At the DFT-r2SCAN level, the (111) surface of Rh2TiSn [I4/mmm] shows a work function Φ of 4.3 eV.

According to RPBE, the (010) facet of Nd2Rh2Al intermetallic [Cmce, orthorhombic] has a ΔE_ads of undissociated N2 at the RPBE level of -0.70 eV.

At the DFT-r2SCAN level, V6MoTc2 intermetallic [C2/m, monoclinic] shows a formation enthalpy of -0.3 eV/atom.

At the DFT-HSE06 level, Si2C (disilicon carbide) [P42/ncm, tetragonal] shows a calculated minimum vertical gap between the valence and conduction bands of 2.31 eV.

According to r2SCAN+rVV10, scandium tungsten oxide (Sc2W5O2) [I4/mmm, tetragonal] has a formation enthalpy of -1.3 eV/atom.

At the DFT-HSE06 level, LiReO4 (lithium rhenate(VII)) [Cmcm, orthorhombic] shows a calculated minimum vertical gap between the valence and conduction bands of 5.78 eV, a ρ_calc of 5.02 g/cc and an energy relative to competing phases of 25 meV/atom. In experiments on LiReO4 (phase not stated), the density is 4.61 g/cm³.

According to DFT-HSE06, lithium bismuth tantalum oxide (Li2BiTaO6) [Pc, monoclinic] has a calculated band-gap energy of 2.3 eV.

According to the RPA on formation and cohesion (on r2SCAN's orbitals), scheelite-type HfSiO4 [I41/a] has a RPA energy of formation ΔE_f of -3.39 eV/atom and a cohesive energy E_coh from ACFDT-RPA of 6.83 eV/atom. Experimentally, HfSiO4 (I41/amd) has a formation enthalpy of -2050 kJ/mol (powder, 298 K, drop solution calorimetry).